## Na2Mg2AsSb (P4mm)
DD-r2SCANH results
calculated band gap: 1.75 eV

## rock-salt gallium nitride
PET-OMAD-S (machine-learned potential) results
longitudinal speed of sound in a polycrystal: 7.827 km/s
transverse speed of sound in a polycrystal: 4.573 km/s
elastic Debye temperature: 715.2 K
measured: GaN (P63mc): longitudinal speed of sound 7.8 km/s (from the single-crystal elastic constants), transverse speed of sound 4.44 km/s (from the single-crystal elastic constants), Debye temperature 600 K (298 K)

## GaAlN2 (R-3m), at 4 GPa
PBEsol results
volume: 8.7 Å³/atom

## LiCuAl₂Te₄ (I4̄)
WC results
calculated band gap: 1.50 eV